## Sb4AsTe4Br, magnesium at the antimony position (Mg_Sb) (site 4 of 4) in a sheet, 25% Mg
DFT (PBEsol) results
unit-cell parameter a: 4.084 Å
cell length b: 7.282 Å
thickness between the outermost atoms: 7.336 Å
average nearest-neighbor distance at the 6-coordinate dopant site: 2.992 Å
relative change in area per atom: -1.002 %

## Ti2Sn3S10 (C2/m)
PBE+D3(BJ) results
average interlayer distance d: 5.699 Å

## intermetallic Nb3Mo4(100) surface (C2/m), 10.1 Å film
DFT (PBEsol) results
E_vac − EF: 4.16 eV

## ZrGeTe4 (Cmc21)
PBE0@PBE results
theoretical band gap: 1.58 eV
experiment: band gap 0.5 eV (photoresponse onset)

## intermetallic WMoPt2 (Pmm2)
rev-vdW-DF2 results
enthalpy of formation: -0.33 eV atom⁻¹

## CuAl3 (Pm-3m)
r2SCAN meta-GGA results
atomic volume: 14.7 Å³ per atom

## hexagonal La2O2S(10-11) surface, 9.3 Å film
PBEsol+D3(BJ) results
electron affinity: 2.02 eV

## orthorhombic NiGe(100) surface (Pnma), 8.1 Å film
DFT (PBEsol) results
remark: doubtful: it includes the strain energy of another functional's geometry
surface energy γ: 2.03 J m⁻²

## potassium thallium iodide KTlI2 (P4/mmm), neutral potassium on the thallium site (K_Tl), 32-atom cell
DFT (PBE) results
mean outward NN displacement Δr around the defect: 0.015 Å
largest host-atom relaxation distance: 0.033 Å

## cuprite (Cu2O)
DFT (PBEsol) results
theoretical lowest direct band-gap energy E_dir: 0.602 eV
experiment: band gap 2.17 eV

## cadmium mercury sulfide CdHgS2 (Pmn21), (100) surface, 4.2 Å film
DFT (PBE) results
ionization potential: 5.92 eV

## YTaSe2S4 (Pm)
r2SCAN+D3(BJ) results
density of states within about 0.4 eV of the Fermi energy: 0.193 states/eV per atom
mixing energy relative to YTaS6 and YTaSe6 in the Pm structure: 10.27 meV/atom

## intermetallic PdPt, thin film exposing the (101) face, about 11 Å thick ({111} on the underlying cubic axes)
DFT (PBE) results
E_vac − EF: 5.43 eV

## platinum silicide Pt2Si (P-62m), (10-10) surface, 22.5 Å film
DFT (PBEsol) results
surface energy γ: 1.74 J m⁻²

## BAlP2(11-20) surface (R3m), 3.5 Å film
DFT (PBEsol) results
electron affinity: 4.15 eV

## magnesium cadmium zinc oxide Mg2CdZnO4 (Cm), neutral magnesium on the cadmium site (Mg_Cd), 32-atom cell, from the pure elements
RPBE results
remark: doubtful: it includes the strain energy of another functional's geometry
formation enthalpy: -3.70 eV